We ran MACE-MPA-0+D3(BJ) (machine-learned potential) on ZnSiO₃ (C2/m, monoclinic) and found that its average volume per atom is 10.4 A^3/atom. In the lab, ZnSiO3 (C2/c) shows a volume of 11.05 Å³/atom (diffraction).

When NbMoRuAu (F4̄3m, cubic) (at 2 GPa) is calculated with DFT (PBEsol), the average volume per atom is 15.9 A^3/atom.

When Pb₂TiHfO₆ (P4/mmm, tetragonal) is calculated with r2SCAN meta-GGA (remark: doubtful), the average volume per atom is 13.1 A^3/atom.

When SiGe3O8 (C2) is calculated with PET-MAD-S 1.6 (machine-learned potential), the average volume per atom is 14.6 A^3/atom.

We ran DFT (PBEsol) on Pd₃Ag (Cmmm, orthorhombic) and found that its average volume per atom is 15.0 A^3/atom.

When GaBP2 (P-4m2) (Pmm2 order with 67% unlike pairs) is calculated with PET-OMat-S (machine-learned potential), the average volume per atom is 15.9 A^3/atom.

We ran PET-OMat-S (machine-learned potential) on SnSi₃O₈ (C2, monoclinic) and found that its average volume per atom is 16.3 A^3/atom.

When ScSn₃Ge₄ (Pm3̄m, cubic) is calculated with DFT (PBE), the average volume per atom is 23.8 A^3/atom.

We ran PET-MAD-S 1.6 (machine-learned potential) on layered LiNbO₂ (+1% biaxial strain in the (11-20) plane) and found that its average volume per atom is 9.7 A^3/atom. Experiment gives unstrained LiNbO2 (P63/mmc) a volume of 9.66 Å³/atom (diffraction).

We ran DFT (PBEsol) on NbMo (Cmmm, orthorhombic) (-1.5% biaxial strain in the (100) plane) and found that its average volume per atom is 16.0 A^3/atom.

When Ba₂ZrHfO₆ (Fm3̄m, cubic) is calculated with MACE-MPA-0 (machine-learned potential), the average volume per atom is 15.1 A^3/atom.

We ran DFT (PBE) on SrCeO₃ (P3m1, trigonal) (-4.5% biaxial strain in the (0001) plane) and found that its average volume per atom is 15.0 A^3/atom.

When Cr4MnIn (P63mc) is calculated with DFT (PBE), the average volume per atom is 13.4 A^3/atom.

When HfNb3Se8 (Cmmm) is calculated with DFT (PBE), the average volume per atom is 24.5 A^3/atom.

We ran GFN1-xTB (tight binding) on Si₂GeSn (P3m1, trigonal) (-1.2% biaxial strain in the (10-10) plane) and found that its average volume per atom is 24.9 A^3/atom.

When InScPCl (P4mm, tetragonal) is calculated with rev-vdW-DF2, the average volume per atom is 26.5 A^3/atom.

When Ba2BiTaO6 (R-3) (-2% uniaxial strain along [1-100]) is calculated with MACE-MPA-0 (machine-learned potential) (remark: doubtful: the cells may differ in a second way, such as a distortion that only some of them made, so their differences needn't come from the stated change), the average volume per atom is 16.3 A^3/atom.

We ran DFT-LDA on ZrHf₂TiS₈ (C222, orthorhombic) and found that its average volume per atom is 20.6 A^3/atom.

When Li2ZnSnS4 (I-4) is calculated with vdW-DF-cx, the average volume per atom is 21.5 A^3/atom.

We ran PBE+D3(BJ) on GaGeSiO6 (P2) (+1.5% biaxial strain in the (010) plane) and found that its average volume per atom is 16.7 A^3/atom.

When V₂CN (P4/mmm, tetragonal) is calculated with PET-OMat-S (machine-learned potential), the average volume per atom is 8.9 A^3/atom.

We ran DFT (PBEsol) on GeZrTi₂O₈ (I4̄m2, tetragonal) and found that its average volume per atom is 11.6 A^3/atom.

When B2 TiRu (Pm-3m) is calculated with MACE-MPA-0 (machine-learned potential), the average volume per atom is 14.6 A^3/atom. When it is measured, the volume is 14.47 Å³/atom (diffraction).

We ran rigid-ion Morse (force field) on SrTiGeO5 (P21/c) (-1.2% biaxial strain in the (001) plane) (remark: doubtful) and found that its average volume per atom is 12.9 A^3/atom. In experiments on unstrained SrTiGeO5 (P21/c), the volume is 12.75 Å³/atom (diffraction).

We ran PET-OMat-S (machine-learned potential) on Co₃Ni₂Si₁₀ (R3̄m, rhombohedral) and found that its average volume per atom is 12.9 A^3/atom.

When PbSiC₂ (P3m1, trigonal) is calculated with PET-OMat-S (machine-learned potential), the average volume per atom is 14.4 A^3/atom.

When alpha-quartz SiO₂ (P3₁21, trigonal) (+2% biaxial strain in the (0001) plane) is calculated with rev-vdW-DF2, the average volume per atom is 12.7 A^3/atom. Experiment gives unstrained SiO2 (P3221) a volume of 12.56 Å³/atom (diffraction).

We ran DFT (PBE) on Sr₂TlAsI₂ (P6̄m2, hexagonal) (+0.75% biaxial strain in the (0001) plane) and found that its average volume per atom is 39.5 A^3/atom.

We ran DFT (PBE) on Al2BiAs (P-4m2) and found that its average volume per atom is 28.0 A^3/atom.

When HfFeSe (F4̄3m, cubic) (-1.2% uniaxial strain along [111]) is calculated with DFT (PBEsol), the average volume per atom is 15.7 A^3/atom.

We ran DFT (PBEsol) on Ni₂GeSi (P2₁, monoclinic) (-2.4% biaxial strain in the (001) plane) and found that its average volume per atom is 11.8 A^3/atom.

We ran WC on InAlN₂ (R3m, rhombohedral) (at 3 GPa) and found that its average volume per atom is 12.9 A^3/atom.